DFT (PBE) gives LaFe5Sn (space group P6_3/mmc) a mean atomic volume of 16 Å^3/atom.
PET-OMAD-S (machine-learned potential) gives beta-MoB (space group Cmcm) (at 2.5 GPa) a mean atomic volume of 10 Å^3/atom. In the lab, MoB (I41/amd) at ambient pressure shows a volume of 10.23 Å³/atom (diffraction).
r2SCAN meta-GGA predicts that AlSiGeTaO8 (space group I-4m2) (+1% biaxial strain in the (001) plane) has a mean atomic volume of 10 Å^3/atom.
PET-OMat-S (machine-learned potential) gives GaB2AsSb2 (space group Imm2) a mean atomic volume of 20 Å^3/atom.
DFT (PBEsol) predicts that HfMoPt8 (space group P-1) (-2.4% uniaxial strain along [001]) has a mean atomic volume of 15 Å^3/atom.
DFT-LDA predicts that Ca3Ga2O5Cl2 (space group I4/mmm) has a mean atomic volume of 13 Å^3/atom.
RPBE predicts that rock-salt AgCl (space group Fm-3m) (+3% biaxial strain in the (110) plane) has a mean atomic volume of 25 Å^3/atom. Experiment gives unstrained AgCl (Fm-3m) a volume of 21.33 Å³/atom (diffraction).
DFT (PBEsol) gives Fe4N (space group Pm-3m) (+1% uniaxial strain along [001]) (remark: doubtful) a mean atomic volume of 10 Å^3/atom. In experiments on unstrained Fe4N (P-43m), the volume is 10.89 Å³/atom (diffraction).
MACE-MPA-0 (machine-learned potential) gives La2CrNiO6 (space group Fm-3m) a mean atomic volume of 12 Å^3/atom.
rev-vdW-DF2 gives ZrOS (space group P3m1) a mean atomic volume of 17 Å^3/atom. As measured, ZrOS (P213) has a volume of 15.40 Å³/atom (diffraction).
PET-OMAD-S (machine-learned potential) predicts that GaAlN2 (space group Cm) has a mean atomic volume of 11 Å^3/atom.
RPBE predicts that TiMoGeSi3 (space group C2) (-1.5% biaxial strain in the (001) plane) has a mean atomic volume of 14 Å^3/atom.
SevenNet-l3i5+D3(BJ) (machine-learned potential) gives Sn4S7Se (space group Cm) (-3% biaxial strain in the (100) plane) a mean atomic volume of 22 Å^3/atom.
DFT (PBEsol) predicts that LiInO2 (space group R-3m) has a mean atomic volume of 11 Å^3/atom.
PET-OMAD-S (machine-learned potential) predicts that MoB2 (space group P6_3/mmc) (at 16 GPa) has a mean atomic volume of 9 Å^3/atom. Measurements on MoB2 (P6/mmm) at ambient pressure find a volume of 8.36 Å³/atom (diffraction).
SevenNet-l3i5 (machine-learned potential) predicts that CsAlHf2S5O (space group Amm2) has a mean atomic volume of 24 Å^3/atom.